Simulation summary

## cubic SnS2(0 0 1) (Fd-3m), t_film = 5.2 Å
PBEsol results
ionization potential (IP): 5.9 eV
measured: SnS2 (2H polytype, hexagonal layered, P-3m1): ionisation energy 6.44 eV (single crystal, (001) face, 300 K, XPS valence band and secondary electron cut-off)

## 4H-Ge (P63/mmc), (0001) surface, 13.1 Å film, hydrogen-capped
vdW-DF-C09 results
ionization potential (IP): 4.3 eV

## orthorhombic HfGeTe4(1 1 0) (Cmc2_1), t_film = 7.7 Å
HSE06@PBE results
ionization potential (IP): 5.1 eV

## GaAlN2 (P3m1), (11-20) surface, 9.4 Å film
PBE results
ionization potential (IP): 5.8 eV

## monoclinic HfPtSe3Te (Pm), ultrathin sheet, 2-layer slab
r2SCAN+D3(BJ) results
remark: doubtful
ionization potential (IP): 5.0 eV

## trigonal Al2GaP2As(11-20) (P3m1), t_film = 7.9 Å
PBE results
ionization potential (IP): 5.5 eV

## rhombohedral InAlO3(11-20) (R3c), t_film = 7.7 Å
PBE results
ionization potential (IP): 6.5 eV

## rhombohedral Sn2CGe(11-20) (R3m), t_film = 3.9 Å
PBE results
ionization potential (IP): 4.4 eV

## wurtzite AlAs(10-10) (P6_3mc), t_film = 17.4 Å
PBEsol results
ionization potential (IP): 5.3 eV
measured: AlAs (F-43m): ionisation energy 6 eV

## monoclinic ordered Hf0.5Ti0.5O2(1 0 0) (C2/m), t_film = 5.0 Å
PBEsol results
ionization potential (IP): 6.0 eV

## Al2GaSe2S, ultrathin sheet
PBE results
ionization potential (IP): 5.9 eV

## monoclinic Sn2GeSeTe2(0 1 0) (P2_1/m), t_film = 6.5 Å
HSE06@PBE results
ionization potential (IP): 4.8 eV

## monoclinic LiAgF4(0 0 1) (P2_1/c), t_film = 12.1 Å
PBEsol results
ionization potential (IP): 8.4 eV

## Zn2PBr, sheet
rev-vdW-DF2 results
remark: doubtful
ionization potential (IP): 4.4 eV

## monoclinic BeCd4Se2Te3(0 1 0) (Cm), t_film = 6.5 Å
HSE06@PBE results
ionization potential (IP): 6.0 eV

## Hf3TiO8 (Immm), (010) surface, 10.1 Å film
optB88-vdW results
ionization potential (IP): 7.3 eV

## CaAl2Si2 (P-3m1), (11-20) surface, 4.1 Å film
PBE results
ionization potential (IP): 4.1 eV

## rhombohedral AlBN2(11-20) (R3m), t_film = 5.7 Å
r2SCAN results
remark: doubtful: the cells may differ in a second way, such as a distortion that only some of them made, so their differences needn't come from the stated change
ionization potential (IP): 5.5 eV

## monoclinic Pb5SnO6 (Pm), ultrathin sheet, 1L
LDA results
remark: doubtful
ionization potential (IP): 4.5 eV

## rhombohedral ordered Mg0.5Zn0.5O(10-10) (R-3m), t_film = 4.3 Å
PBEsol results
ionization potential (IP): 4.1 eV

## Ag2CO3 (P21/m), (001) surface, 4.9 Å film
HSE06@PBE results
ionization potential (IP): 6.9 eV

## tetragonal BPS4(1 0 0) (I-4), t_film = 5.3 Å
LDA results
ionization potential (IP): 5.7 eV

## InAs, (110) film, about 9 Å thick
MS2 results
ionization potential (IP): 5.1 eV

## rhombohedral ordered ZrCoP0.5Sb0.5(11-20) (R3m), t_film = 4.2 Å
PBEsol results
ionization potential (IP): 3.3 eV